Simulation summary

tetragonal ZnIn2SnSb4 in I-42m was studied in r2SCAN+rVV10, where its B0 equals 48 GPa.
trigonal RbLiCl2 in P3121 was studied in r2SCAN, where its B0 equals 18 GPa.
Within r2SCAN+rVV10, orthorhombic LiInSe2 is found to have a B0 of 35 GPa.
Within r2SCAN, rhombohedral Ba3Gd4O9 in R32 is found to have a B0 of 106 GPa.
Within r2SCAN, rhombohedral AgInF4 in R-3m is found to have a B0 of 85 GPa.
Within r2SCAN+U, BaFe12O19 in P63/mmc is found to have a B0 of 182 GPa.
rhombohedral MnSn(OH)6 in R-3 was studied in r2SCAN+rVV10, where its B0 equals 80 GPa.
NaCl-type SrSe was studied in r2SCAN, where its B0 equals 45 GPa. Measurements on it find a bulk modulus of 45 GPa (powder, high-pressure X-ray diffraction).